When a neutral Ag vacancy defect (Vac$_{Ag}$) (next to 8 Ag, 1 Mg and 3 Y) in Ag$_6$MgY (C2/m) (32-atom cell) is calculated with r2SCAN, the mean radial shift ⟨Δr⟩ of the defect's first neighbours (negative if inward) is -0.013 Å and the maximum host-atom displacement is 0.217 Å. We ran HSE06 on the (10$\bar{1}$0) GeHfPt surface (P$\bar{6}$2m) (5.8 Å film) and found that its computed bandgap is 0.00 eV. We ran optPBE-vdW on a neutral Mg vacancy defect (Vac$_{Mg}$) in CdMgSe$_3$Zn (P3m1) (54-atom cell, from the pure elements) (remark: doubtful: it includes the strain energy of another functional's geometry) and found that its formation energy E$_f$ is 4.53 eV. When Co$_4$MgZr (F$\bar{4}$3m) is calculated with SCAN+rVV10, the electronic density of states near the Fermi level (within about 0.4 eV) is 0.856 states/eV per atom, the degree of spin polarisation around E$_F$ is -42.65 % and the largest atomic spin magnetic moment is 1.385 μB. We ran OFR2 on a neutral Ta-on-W antisite (Ta$_{W}$) (next to 3 Mo and 5 W) in MoTaW$_4$ (P$\bar{3}$m1) (36-atom cell) and found that its electronic density of states near the Fermi level (within about 0.4 eV) is 0.434 states/eV per atom. We ran HSE12s on an In dopant on a Ge site (In$_{Ge}$) (9-fold site) in Ge$_3$Y$_5$ (Fmmm) (1 in 12) and found that its electronic density of states near the Fermi level (within about 0.4 eV) is 0.739 states/eV per atom. We ran r2SCAN on the (100) surface of WRuNi2 (I4/mmm) (7.3 Å film) and found that its workfunction is 4.63 eV. When Mo$_4$Rh$_5$Zn (P4/mmm) is calculated with HSEsol, the computed bandgap is 0.00 eV. We ran PBEsol on Pt3Ni2Al3 (P4mm) and found that its volume per atom is 13.6 A^3/atom. We ran HSE06 on Hf substituting for Sn in 4H-SnS2 (P63mc) (1 in 8) and found that its computed widest band gap in the vicinity of the Fermi level is 1.598 eV and its computed electronic gap between occupied and empty levels is 1.598 eV. Measurements on undoped SnS2 (4-layer polytype, P63mc) find a band gap of 2.22 eV (optical absorption). We ran MACE-MPA-0 (machine-learned potential) on Sn substituting for In (site 6 of 7) in In7GaAs6Sb2 (Pm) (1 in 14) and found that its ΔE$_{sub}$ is 0.75 eV. We ran PBEsol on TaAu2 (Cmmm) and found that its K$_0$ is 218 GPa.